Mo2AsP in Pmm2 was studied in GGA-PBEsol, where its volume equals 15.0 Å^3/atom. Ca3Fe2O5Br2 in I4/mmm (-1.5% (001) biaxial strain) was studied in r2SCAN+D3(BJ), where its volume equals 15.3 Å^3/atom. CoIr3 in Pm-3m (+2.4% (001) biaxial strain) was studied in r²SCAN, where its volume equals 13.7 Å^3/atom. Cd3Be2S5 in Imm2 was studied in r²SCAN, where its volume equals 20.4 Å^3/atom. Pb4Cd2Te5Se in C2/m was studied in r²SCAN, where its volume equals 31.8 Å^3/atom. Sc2AsSb in R-3m was studied in r²SCAN, where its volume equals 22.9 Å^3/atom. Within rev-vdW-DF2, ScInSeTe2 in R3m is found to have a volume of 28.6 Å^3/atom. Within MEAM (force field), PtCu3 in Pmm2 (remark: doubtful: it relaxed to a cell whose proportions differ from the given one's by over 8%) is found to have a volume of 12.8 Å^3/atom. MgAg2MoSe4 in I-4 was studied in HSE12s (remark: not the ground state), where its volume equals 26.6 Å^3/atom. Within PET-MAD-S 1.6 (machine-learned potential), CaMg5Se6 in C2/m (+1.6% biaxial strain in the (100) plane) is found to have a volume of 21.9 Å^3/atom. SrSc2S3O in Cmc21 (+2.25% biaxial strain in the (001) plane) was studied in r²SCAN, where its volume equals 20.2 Å^3/atom. Within r2SCAN+rVV10, Sb2STe2 in P2/m (+1% strain applied along the [010] axis) is found to have a volume of 30.3 Å^3/atom. Within MS-B86bl, Co4RuNi in P-6m2 is found to have a volume of 11.2 Å^3/atom. TiMoInC in P6_3mc was studied in HISS, where its volume equals 14.3 Å^3/atom. Within PET-OMat-S (machine-learned potential), Bi2Os2O7 pyrochlore is found to have a volume of 13.0 Å^3/atom. Within SevenNet-0 (machine-learned potential), layered perovskite lanthanum dititanate in P2_1 is found to have a volume of 13.0 Å^3/atom. Experimentally, it has a volume of 12.65 Å³/atom (diffraction).